ordered Ge0.5Si2.5N4 (#166)
functional: PBEsol+D3(BJ)
average electronic part of the relative permittivity: 5.534
n_avg (long-wavelength limit, mean over directions): 2.352
extraordinary minus ordinary refractive index: 0.023

AlGa2InP4 (#115), +4.5% [001] uniaxial strain, lateral dimensions fixed
functional: PBEsol
remark: doubtful
average electronic part of the relative permittivity: 10.74
n_avg (long-wavelength limit, mean over directions): 3.277

TiSiO4 (#65), using the SnSiO4 cell parameters
functional: PBE
remark: doubtful
average electronic part of the relative permittivity: 6.079
n_avg (long-wavelength limit, mean over directions): 2.466

Cd2Cs2Br3Cl3 (#166)
functional: PBEsol
remark: doubtful
average electronic part of the relative permittivity: 4.021
n_avg (long-wavelength limit, mean over directions): 2.005

zinc blende CdS
functional: PBEsol
remark: doubtful
average electronic part of the relative permittivity: 6.446
n_avg (long-wavelength limit, mean over directions): 2.539
lab value: electronic permittivity 5.27 (zincblende), refractive index 2.5 (hawleyite, at 589 nm)

In4YN5 (#12)
functional: PBEsol
remark: doubtful
average electronic part of the relative permittivity: 10.08
n_avg (long-wavelength limit, mean over directions): 3.175

ordered ZnTe0.5Se0.5 (#115), biaxially strained by -0.5% in the (100) plane
functional: PBE
remark: doubtful
average electronic part of the relative permittivity: 8.359

rock-salt AgCl (Fm-3m), +1.6% uniaxial strain along [001]
functional: LDA
average electronic part of the relative permittivity: 5.373
n_avg (long-wavelength limit, mean over directions): 2.318
extraordinary minus ordinary refractive index: -0.041
lab value: unstrained AgCl (Fm-3m): electronic permittivity 3.97 (low temperature), refractive index 2 (infrared)

fluorite CdF2 (Fm-3m), on the lattice of CaF2
functional: PBEsol
average electronic part of the relative permittivity: 2.908
n_avg (long-wavelength limit, mean over directions): 1.705
extraordinary minus ordinary refractive index: 0.000
lab value: unstrained CdF2 (Fm-3m): refractive index 1.56 (at 589 nm, 298 K); unstrained CdF2 (fluorite, Fm-3m): electronic permittivity 2.4 (80 K)

2H-AlP, uniaxial strain ε = +3% along [1-100]
functional: PBE+D4
average electronic part of the relative permittivity: 8.249
lab value: unstrained AlP (F-43m): electronic permittivity 7.54

Ga3AlP2As2 (Cm), +1.5% uniaxial strain along [001], other dimensions held
functional: PBE
remark: doubtful
average electronic part of the relative permittivity: 11.54
n_avg (long-wavelength limit, mean over directions): 3.397

wurtzite SiC, biaxially strained by +3% in the (0001) plane
functional: PBE+D3(BJ)
average electronic part of the relative permittivity: 7.231
lab value: unstrained SiC (P63mc): electronic permittivity 6.51 (in the basal plane, long-wavelength limit of Cauchy fit to measured indices)

zinc blende ZnSe, biaxially strained by -4.5% in the (001) plane
functional: PBE
remark: doubtful
average electronic part of the relative permittivity: 7.409
n_avg (long-wavelength limit, mean over directions): 2.722
lab value: unstrained ZnSe (F-43m): refractive index 2.44 (in the infrared); unstrained ZnSe (zinc blende, F-43m): electronic permittivity 5.75

AlN (P63/mmc), started as NiAs type
functional: PBE+D3(BJ)
average electronic part of the relative permittivity: 5.253
n_avg (long-wavelength limit, mean over directions): 2.292
extraordinary minus ordinary refractive index: 0.041
lab value: AlN (P63mc): electronic permittivity 4.6; AlN (wurtzite, P63mc): refractive index 2.15 (300 K, infrared)

Ga3P2As (#44)
functional: PBEsol
remark: doubtful
average electronic part of the relative permittivity: 11.53
n_avg (long-wavelength limit, mean over directions): 3.396

CuAu-ordered GaP0.5As0.5
functional: PBEsol
remark: doubtful
average electronic part of the relative permittivity: 12.04